Calculated properties

crystal	symmetry	system	theory	remark	result	experimental value
tetragonal CsKTaCl6	I-4m2	-	PBE	-	ρ_calc 3.365 g/cc; mean nearest-neighbor separation 2.699 Å; mean interatomic distance between cesium and its 12 nearest neighbouring atoms 3.672 Å; mean interatomic distance between potassium and its 12 nearest neighbouring atoms 3.672 Å	-
trigonal ZrSSe	P3m1	nanosheet, 1-layer slab	rev-vdW-DF2	-	ΔHf -1.48 eV per atom	-
rock-salt ScN (110)	-	7.9 Å slab	LDA	-	work function φ 3.53 eV	-
Zn2SeTe	R3m	(11-20) surface, 6.2 Å film	LDA	-	VBM depth below vacuum 5.63 eV	-
InGa3C3	P-6m2	(11-20) surface, 5.2 Å film	PBEsol	-	surface formation energy 1.57 J m-2	-
beta-Si3N4	P63/m	-	PET-OMat-S+D3(BJ) (machine-learned potential)	-	ΔHf -1.28 eV per atom	formation enthalpy = -828 kJ/mol (powder, 298.15 K, fluorine combustion calorimetry)
TaW2Ru9	P-3m1	-	PBEsol	-	near-Fermi-level density of states (DOS, window half-width ≈ 0.4 eV) 0.939 states/eV per atom	-
triclinic Ba4Se3S5	P1	arsenic-on-sulfur substitution (site 4 of 5), 1-in-15 replacement	r2SCAN+rVV10	doubtful: it includes the strain energy of another functional's geometry	substitution energy 1.72 eV	-
MnP-type MoAs	-	-	PBE	-	a 6.051 Å; unit-cell edge length b 3.381 Å; c lattice constant 6.433 Å; ρ_calc 8.623 g/cc; mean nearest-neighbor separation 2.550 Å; min. internuclear distance 2.550 Å	-
Bh-ordered CoPt	-	-	PBEsol	-	speed of sound (longitudinal, polycrystalline) 4.984 km s⁻¹; transverse acoustic velocity vT in polycrystalline form 2.597 km s⁻¹; Debye temperature from elastic constants 367.3 K	-
cubic NaI (110)	Fm-3m	11.3 Å slab	vdW-DF-cx	-	electron affinity 2.53 eV	NaI (Fm-3m): electron affinity = 1.5 eV
rhombohedral Ti4CrFe2Ni (11-20)	R3m	10.6 Å slab	r2SCAN+rVV10	doubtful: it includes the strain energy of another functional's geometry	surface formation energy 2.92 J m-2	-
monoclinic AgCuAl2 (010)	Cm	8.9 Å slab	PBE+D3(BJ)	doubtful	near-Fermi-level density of states (DOS, window half-width ≈ 0.2 eV) 0.299 states/eV per atom	-
tetragonal HfGeTiSiO8	I-4m2	-	PBEsol	-	ΔHf -2.47 eV per atom	-
Si3GeSn2	Imm2	(100) surface, 8.2 Å film, hydrogen-capped	PBE	doubtful: it includes the strain energy of another functional's geometry	surface energy γ relative to the bulk crystal and gas-phase H2 0.229 J m-2	-
MgAg3	Cmmm	In substituting for Mg, 1 in 8	PBE	-	a 5.909 Å; unit-cell edge length b 8.114 Å; c lattice constant 3.042 Å; average bond length at the dopant site (12 nearest neighbors) 2.985 Å; atomic volume change ΔΩ/Ω0 0.567 %	-
vacancy-ordered double perovskite Cs2SnCl6	Fm-3m	neutral Cl vacancy, 36-atom cell	HSE06@PBE	-	computed widest band gap in the vicinity of the Fermi level 2.287 eV; computed E_gap (HOMO-LUMO) 0.944 eV; total magnetization of the cell 1 μB; largest local spin magnetic moment μ_spin 0.205 μB	undoped Cs2SnCl6 (cubic vacancy-ordered double perovskite, Fm-3m): optical gap = 3.97 eV (powder, UV-visible reflectance/absorption)
FeCo2	-	film, in (0001) orientation,, film thickness ~12 Å, {111}-oriented with respect to the parent cubic axes	rSCAN	-	work function φ 5.06 eV	-
Ga2TeS	R3m	sheet, 4 layers	PBEsol+D3	doubtful: the gap is so narrow that the bands may be crossed or inverted	computed band gap 0.02 eV	-
trigonal TaWN2	P3m1	-	r²SCAN	-	near-Fermi-level density of states (DOS, window half-width ≈ 0.2 eV) 0.730 states/eV per atom; Fermi velocity averaged over the Fermi surface 2.795 10⁵ m/s	-
monoclinic ScInN2	C2/m	-	PBE	-	V/N 12.2 A^3/atom	-
triclinic Mg5Zn3O8	P-1	aluminum-on-zinc substitution (site 2 of 2), 1-in-6 replacement	PBE	-	computed widest band gap in the vicinity of the Fermi level 2.209 eV; computed E_gap (HOMO-LUMO) 0.000 eV	-
monoclinic Bi8TeSe5	P2/m	-	GFN1-xTB (tight binding)	-	bulk modulus B 75 GPa	-
monoclinic HfZr2Ti2N5	C2/m	tantalum-on-zirconium substitution, doped with 16.7% tantalum	PBE	-	a 9.941 Å; unit-cell edge length b 4.451 Å; c lattice constant 7.031 Å; average bond length at the dopant site (6 nearest neighbors) 2.207 Å; atomic volume change ΔΩ/Ω0 -0.919 %	-